Simulation summary

With r2SCAN, we obtain for CsIr2Si2 (space group Fddd) a mean atomic volume of 21.3 Å3/atom.

With r2SCAN, we obtain for Cl<sub>4</sub>MgNa<sub>2</sub> (space group Pbam, #55) a mean atomic volume of 22.2 Å3/atom.

Calculations on Ba<sub>2</sub>NaPt (space group P3m1, #156) with r²SCAN+rVV10 yield a mean atomic volume of 46.9 Å3/atom.

Calculations on BrClHg (space group Pmmn, #59) with HSE06+D3 yield a mean atomic volume of 29.7 Å3/atom.

With r2SCAN, we obtain for BaLaN<sub>2</sub>Ni<sub>2</sub> (space group Pmn2<sub>1</sub>, #31) a mean atomic volume of 18.2 Å3/atom.

Calculations on SrNi2Sb2 (space group I4/mmm) with r²SCAN+rVV10 yield a mean atomic volume of 20.9 Å3/atom.

With r²SCAN+rVV10, we obtain for LaSeBr (space group R-3m) a mean atomic volume of 30.9 Å3/atom.

With r2SCAN, we obtain for Ba2PdAu (space group P21/m) a mean atomic volume of 32.3 Å3/atom.

Calculations on Pb3Cu2Si2S8 (space group C2) with r²SCAN+rVV10 yield a mean atomic volume of 22.6 Å3/atom.

Calculations on GeRh<sub>2</sub>Te (space group P2<sub>1</sub>/c, #14) with PBEsol yield a mean atomic volume of 17.0 Å3/atom.

Calculations on florenskyite (FePTi) with r2SCAN yield a mean atomic volume of 12.2 Å3/atom.

Calculations on RbLaO2 (space group R-3m) with r2SCAN yield a mean atomic volume of 19.8 Å3/atom. In the lab, it shows a volume of 19.82 Å³/atom (diffraction).

With r2SCAN, we obtain for Co<sub>2</sub>CuGa<sub>4</sub> (space group R-3m, #166) a mean atomic volume of 13.1 Å3/atom.

Calculations on Cu<sub>2</sub>GaLaSe<sub>4</sub> (space group I-42m, #121) with r²SCAN+rVV10 yield a mean atomic volume of 22.0 Å3/atom.

Calculations on F<sub>8</sub>LaPa (space group P422, #89) with r2SCAN yield a mean atomic volume of 14.5 Å3/atom.

With r²SCAN+rVV10, we obtain for Cu<sub>3</sub>LiSe<sub>4</sub>Sr<sub>2</sub> (space group Pmc2<sub>1</sub>, #26) a mean atomic volume of 20.4 Å3/atom.

Calculations on CLu<sub>3</sub>Na (space group P-3m1, #164) with r²SCAN+rVV10 yield a mean atomic volume of 24.8 Å3/atom.

Calculations on OsScSi (space group Pnma, #62) with r2SCAN yield a mean atomic volume of 16.0 Å3/atom.

With PBEsol, we obtain for Rh6SiAsP (space group I4mm) a mean atomic volume of 14.4 Å3/atom.

Calculations on Ag2CdGa2S5 (space group P21) with r2SCAN yield a mean atomic volume of 22.4 Å3/atom.

With r2SCAN, we obtain for Cu<sub>8</sub>Pt (space group I4/mmm, #139) a mean atomic volume of 11.9 Å3/atom.

With r²SCAN+rVV10, we obtain for As<sub>2</sub>CaNi<sub>2</sub> (space group I4/mmm, #139) a mean atomic volume of 16.1 Å3/atom.

Calculations on CPRu<sub>2</sub>Sm (space group Cmcm, #63) with r2SCAN yield a mean atomic volume of 14.9 Å3/atom.

With r2SCAN, we obtain for Ga<sub>2</sub>Ni<sub>2</sub>RuZn (space group Amm2, #38) a mean atomic volume of 12.4 Å3/atom.

Calculations on LiMg6Zn2ScO10 (space group C2/m) with r2SCAN yield a mean atomic volume of 9.5 Å3/atom.

Calculations on PbCuI3 (space group C2/m) with r²SCAN+rVV10 yield a mean atomic volume of 36.5 Å3/atom.

With r2SCAN, we obtain for Bi<sub>2</sub>MgO<sub>6</sub>Ti (space group R3, #146) a mean atomic volume of 12.6 Å3/atom.

Calculations on CuPSiZr (space group P4/nmm, #129) with r2SCAN yield a mean atomic volume of 15.2 Å3/atom.

With r²SCAN+rVV10, we obtain for B<sub>2</sub>CTh (space group R-3m, #166) a mean atomic volume of 12.3 Å3/atom.

With r²SCAN+rVV10, we obtain for Ba2Ru2HgAs2 (space group I4/mmm) a mean atomic volume of 25.0 Å3/atom.

Calculations on orthorhombic TmNiGe₃ (space group Cmmm) with r2SCAN yield a mean atomic volume of 17.4 Å3/atom.

With PBE, we obtain for Cs<sub>7</sub>Li<sub>2</sub>O<sub>8</sub>Si<sub>2</sub> (space group P-1, #2) a mean atomic volume of 36.8 Å3/atom.